## Sb3S3O in P63/m
MS2 results
remark: doubtful: it includes the strain energy of another functional's geometry
formation energy from the elements: -0.4 eV per atom

## monoclinic Ir2RhCu21 in P2/m
DFT-HSE06 results
cell volume per atom: 12 Å³/atom

## orthorhombic La2LuNiAl3Ge2 in Amm2, uniaxial strain ε = +3% along [010]
DFT-r2SCAN results
average DOS within approximately ±0.2 eV of the Fermi level: 0.467 states/eV per atom
elastic strain energy: 2.253 meV atom⁻¹
axial stress under uniaxial loading (tensile positive): 1.314 GPa

## tetragonal Ir2HgGa in P4_2/mmc
MS-B86bl results
formation energy from the elements: 0.2 eV per atom

## tetragonal NbRu2Ni3Al4 in P4mm
SevenNet-0 (machine-learned potential) results
elastic stiffness coefficient c44: 63.10 GPa
ν (Hill average): 0.380
polycrystalline longitudinal sound velocity: 6.011 km s⁻¹
shear sound speed (polycrystalline): 2.642 km s⁻¹
Debye temperature from elastic constants: 375.1 K

## orthorhombic Nb3B4 in Immm
DFT-HSE06 results
cell volume per atom: 10 Å³/atom
experiment: volume 10.97 Å³/atom (diffraction)

## hexagonal NaPuCO5 in P6_3/mmc
mBEEF results
largest on-site spin moment: 3.261 μB

## rhombohedral In7As4Sb3 in R3
SevenNet-l3i5 (machine-learned potential) results
bulk modulus K: 42 GPa